1. AlAs, uniaxial [001] strain of +4.5%, laterally clamped: LAK (remark: without LO-TO splitting) highest zone-center phonon 346 cm-1 [observed: unstrained AlAs (zinc blende, F-43m): highest zone-centre phonon = 363 cm⁻¹ (Raman)]
2. AlTaWTi (space group F-43m, No. 216): EAM (force field) (remark: without LO-TO splitting) highest zone-center phonon 262 cm-1
3. CsCl-type RhY: GGA-PBEsol (remark: without LO-TO splitting) highest zone-center phonon 145 cm-1
4. PdAsS (space group P2_13, No. 198): PET-OMAD-S (machine-learned potential) (remark: without LO-TO splitting) highest zone-center phonon 321 cm-1
5. anatase-type ZrO2 (space group I4_1/amd, No. 141): DFT-LDA (remark: without LO-TO splitting) highest zone-center phonon 635 cm-1 [observed: ZrO2 (monoclinic, P21/c): highest zone-centre phonon = 757 cm⁻¹ (highest Raman-active mode, Raman spectroscopy)]
6. CdTe, -2% biaxial strain parallel to (001): DFT-LDA (remark: without LO-TO splitting) highest zone-center phonon 155 cm-1 [observed: unstrained CdTe (F-43m): highest zone-centre phonon = 141 cm⁻¹ (Raman scattering)]
7. alpha′-InAg3, pressure: 7.5 GPa: GGA-PBEsol (remark: without LO-TO splitting) highest zone-center phonon 185 cm-1
8. C (space group Fd-3m), -1.6% biaxial strain in the (001) plane: GGA-PBEsol (remark: without LO-TO splitting) highest zone-center phonon 1351 cm-1 [observed: unstrained C (diamond, Fd-3m): highest zone-centre phonon = 1332.3 cm⁻¹ (Raman)]